First-principles data

HgSeTe (88.1% Te) (space group P3<sub>2</sub>21), random-alloy phase | HSE06 | calculated band gap: 1.0 eV
Ge<sub>2</sub>SeS (space group Pmc2<sub>1</sub>) | r2SCAN+rVV10 | calculated band gap: 1.2 eV [measured: Ge2SeS (alloy, Pnma): band gap = 1.28 eV (optical absorption)]
Ba<sub>0.938</sub>Ru<sub>0.062</sub>O (space group Fm-3m), random-alloy phase | HSE06 | calculated band gap: 1.7 eV
W(Te<sub>0.3665</sub>Se<sub>0.6335</sub>)<sub>2</sub> (space group P6<sub>3</sub>/mmc), random-alloy phase | HSE06 | calculated band gap: 1.4 eV
TiPdTe<sub>4</sub> (space group P2/m) | r2SCAN+rVV10 | calculated band gap: 0.0 eV
BaZr0.5Si0.5(PO4)2 (space group C2/m), random alloy | HSE06 | calculated band gap: 6.2 eV
V<sub>0.375</sub>Ge<sub>0.625</sub>O<sub>2</sub> (space group P4<sub>2</sub>/mnm), random-alloy phase | HSE06 | calculated band gap: 2.8 eV
Y<sub>2</sub>Mo<sub>0.5</sub>Ti<sub>1.5</sub>O<sub>7</sub> (space group Fd-3m), random-alloy phase | HSE06 | calculated band gap: 1.7 eV
Ta<sub>2</sub>CoSe<sub>6</sub> (space group P-1) | r2SCAN+rVV10 | calculated band gap: 0.0 eV
Sb2S1.125Se1.875 (space group Pnma), random alloy | HSE06 | calculated band gap: 1.6 eV
EuCaBr<sub>4</sub> (space group P2/m) | r2SCAN+rVV10 | calculated band gap: 1.2 eV
Cu<sub>2</sub>ZnSn<sub>0.75</sub>Ge<sub>0.25</sub>S<sub>4</sub> (space group Pmn2<sub>1</sub>), random-alloy phase | HSE06 | calculated band gap: 1.3 eV
Fe0.25Sc0.75F3 (space group R-3c), random alloy | HSE06 | calculated band gap: 5.7 eV
Mn2CoAl2B2 (space group Cmmm) | r2SCAN | calculated band gap: 0.0 eV
Ni<sub>0.25</sub>Fe<sub>0.75</sub>Ta<sub>2</sub>O<sub>6</sub> (space group P4<sub>2</sub>/mnm), random-alloy phase | HSE06 | calculated band gap: 2.6 eV
NiLaCaSi (space group R3m) | r2SCAN+rVV10 | calculated band gap: 0.0 eV